{"compound": "V₂ZrSnSe₈", "space_group": "P2/m", "system": "at 1 GPa", "method": "PBEsol+DMFT", "calculated band gap [eV]": 0.00}
{"compound": "trirutile VTa₂O₆", "system": "+3% biaxial strain in the (001) plane", "lab value": "unstrained VTa2O6 (P42/mnm): volume 11.05 Å³/atom (diffraction)", "method": "DFT (PBEsol)", "remark": "not the ground state", "volume [Å³/atom]": 11.8}
{"compound": "Ga₂CuAu₂La", "space_group": "P-3m1", "system": "on the lattice of LaAu2AgGa2", "method": "DFT-LDA", "density of states within about 0.2 eV of the Fermi level [states/eV per atom]": 0.590}
{"compound": "Nb₂TaSi₃Ge₃", "space_group": "C2", "method": "rev-vdW-DF2", "remark": "doubtful: it includes the strain energy of another functional's geometry", "formation energy [eV/atom]": -0.40}
{"compound": "LiLa2FeO6", "space_group": "R-3", "method": "WC", "remark": "not the ground state", "net magnetic moment [μB/atom]": 0.30}
{"compound": "Cs2MgGe", "space_group": "Cmcm", "method": "HSE06 hybrid DFT", "calculated band gap [eV]": 0.47}
{"compound": "TaTi₂S₂Se₄", "space_group": "P3m1", "method": "rev-vdW-DF2", "formation energy [eV/atom]": -1.06}
{"compound": "CsAgAu2Se2", "space_group": "C2/m", "method": "DFT (PBEsol)", "formation energy [eV/atom]": -0.41}